Cr2Mn [C2/m], -1.5% biaxial strain parallel to (010) / DFT (PBEsol) / average DOS within approximately ±0.2 eV of the Fermi level: 1.194 states/eV per atom / total energy per atom referenced to zero strain: 8.447 meV/atom / mean in-plane stress σ_∥ (positive = tensile): -8.504 GPa
Lu3ZrAs4 [Cmmm] / PBEsol+SOC / calculated electronic band gap: 0.0 eV
Hf2ZrPbO8 [P-42m] / PET-OMat-S (machine-learned potential) / V/N: 12 Å³ per atom
ZrW2MoSi4 [C2/m] / MVS / average DOS within approximately ±0.2 eV of the Fermi level: 0.474 states/eV per atom
CO2 [Pnma], pressurized to 1 GPa / r2SCAN+D3(BJ) (remark: without LO-TO splitting) / highest optical phonon frequency at Γ: 2422 cm^-1 [experimental value: CO2 (alpha-CO2 (cubic), Pa-3): highest zone-centre phonon 2344 cm⁻¹ (film, 65 K, infrared transmission spectroscopy)]
SrPbBi4O8 [Cm], with the lattice vectors of BaSrBi4O8 / DFT (LDA) / orientationally averaged effective hole mass (harmonic average): 3.033 m0
Ge8H19AlCl2N2 [P21] / vdW-DF3-opt2 (remark: doubtful: it includes the strain energy of another functional's geometry) / ΔE_f: -0.1 eV per atom
LaFeCN [P4/nmm], pressurized to 5 GPa / DFT (r2SCAN) / lattice parameter a: 3.592 Å / lattice constant c: 7.367 Å / density: 7.713 g/cc / average nearest-neighbour interatomic distance: 1.877 Å / shortest Fe nearest-neighbour distance: 2.045 Å / longest Fe bond length in the first coordination shell: 2.045 Å
YTaN2O [P4mm], at 5 GPa / TPSSh / calculated electronic band gap: 1.6 eV [experimental value: YTaN2O (alloy, Pnma) at ambient pressure: band gap 2.1 eV (diffuse reflectance)]
TiVCr2N4 [Pmm2], pressurized to 4.5 GPa / DFT (r2SCAN) / V/N: 9 Å³ per atom
Mg3Cd2HgTe6 [Cm], uniaxial [100] strain of +1.5% / vdW-DF2 / orientationally averaged effective hole mass (harmonic average): 0.245 m0
ErZn5 [P6/mmm] / SevenNet-l3i5 (machine-learned potential) / V/N: 17 Å³ per atom [experimental value: volume 17.54 Å³/atom (diffraction)]